Calculated properties

At the SevenNet-0 (machine-learned potential) level, indium on the vanadium site in a sheet of HfVS2Se2 (sublattice concentration 1/6) shows a substitution energy E_sub of 0.85 eV.
At the DFT (r2SCAN) level, La2Y3LuO9 (space group P3m1, trigonal) shows a calculated maximum gap around the Fermi energy of 4.439 eV and a calculated energy of the lowest unoccupied state relative to the highest occupied state of 4.439 eV.
At the hybrid DFT (HSE06) level, Ti5MoZn4 (space group P4/mmm) shows a density of electronic states g(E) within roughly 0.4 eV on either side of the Fermi level of 0.548 states/eV per atom.
At the DFT (r2SCAN) level, the (100) surface of Hf2Ir (space group I4/mmm) (6.5 Å film) shows a WF of 3.59 eV.
At the PBEsol+SOC level, MnPdPtO6 (space group P312) (remark: doubtful: it includes the strain energy of another functional's geometry) shows a mixing energy relative to MnPd2O6 and MnPt2O6 in the P-31m structure of -4.536 meV/atom.
At the DFT (r2SCAN) level, V2Se (space group P4/nmm, tetragonal) (remark: doubtful: it includes the strain energy of another functional's geometry) shows a ΔE_f of -0.51 eV per atom.
At the hybrid DFT (HSE06) level, the (110) face of rock-salt AmP (11.9 Å thick layer) shows a calculated band gap E_g of 0.00 eV.
At the SevenNet-0+D3(BJ) (machine-learned potential) level, As2OSeS (space group C2/m, monoclinic) shows a ΔE_f of -0.43 eV per atom.
At the PET-OMat-S+D3(BJ) (machine-learned potential) level, a 2D sheet of TaTe4I (space group P-1, triclinic) (2 monolayers) shows a cleavage energy E_cl of 0.39 J m-2.
At the MACE-MPA-0 (machine-learned potential) level, LaFeSi2 (space group Cmcm, orthorhombic) shows a ΔE_f of -0.66 eV per atom.
According to PET-OMat-S (machine-learned potential), the (001) surface of Ni3Cu4 (space group C2/m) (15.6 Å film) has a γ_surf of 1.96 J m-2.
According to GAM, CuBS2 (space group I-42d, tetragonal) has a calculated maximum gap around the Fermi energy of 2.154 eV and a calculated energy of the lowest unoccupied state relative to the highest occupied state of 2.154 eV. When it is measured, the optical gap is 3.61 eV (at an unstated temperature, by diffuse reflectance, on a powder).
According to DFT (LDA), Os2O2Br3Cl (space group C2, monoclinic) has a mean atomic volume of 18.6 Å^3/atom.
According to mBEEF, the (11-20) surface of LiBaBi (space group P63/mmc) (7.5 Å film) (remark: doubtful: it includes the strain energy of another functional's geometry) has a γ_surf of 0.65 J m-2.
According to MEAM (force field), the (001) face of V2Pd3 (space group Cmcm, orthorhombic) (8.7 Å thick layer) has a γ_surf of 1.97 J m-2.
According to DFT (PBEsol), Ba3LaIn4 (space group P4/mmm, tetragonal) has a calculated band gap E_g of 0.00 eV.
At the vdW-DF-cx level, In5CPN3 (space group Cm, monoclinic) (remark: doubtful: it includes the strain energy of another functional's geometry) shows a mixing energy relative to In5CN4 and In5CP4 in the I4/m structure of 89.51 meV/atom.
According to DFT (r2SCAN), silver on the copper site in Cu3AsS4 (space group P-43m, cubic) (sublattice concentration 1/12) has a density of electronic states g(E) within roughly 0.4 eV on either side of the Fermi level of 0.355 states/eV per atom.
According to DFT (r2SCAN), indium on the tin site (site 1 of 2) in ordered Sn0.75Si0.25O2 (space group Immm, orthorhombic) (sublattice concentration 1/9) has a calculated maximum gap around the Fermi energy of 2.361 eV and a calculated energy of the lowest unoccupied state relative to the highest occupied state of 0.000 eV.
At the SevenNet-l3i5 (machine-learned potential) level, a sodium substitutional in hcp Co (sublattice concentration 1/36) shows a substitution energy E_sub of 1.69 eV.
At the DFT (r2SCAN) level, the (110) surface of Ti2Co (space group I4/mmm) (10.4 Å film) (remark: doubtful) shows a WF of 3.99 eV.
According to DFT (r2SCAN), the (11-20) face of rock-salt SnTe (space group Fm-3m, cubic) (4.4 Å thick layer) has an E_vac − E_CBM of 3.72 eV. In the lab, SnTe (cubic, Fm-3m) shows an electron affinity of 4.5 eV (298 K).
At the r2SCAN+D3(BJ) level, a neutral missing zirconium atom (site 1 of 2) in Zr2TiMo3N6 (space group P312, trigonal) (simulation box of 36 atoms) shows a density of electronic states g(E) within roughly 0.4 eV on either side of the Fermi level of 0.357 states/eV per atom.
According to DFT (r2SCAN), CoPtSi (space group F-43m) has a lattice parameter a of 5.467 Å.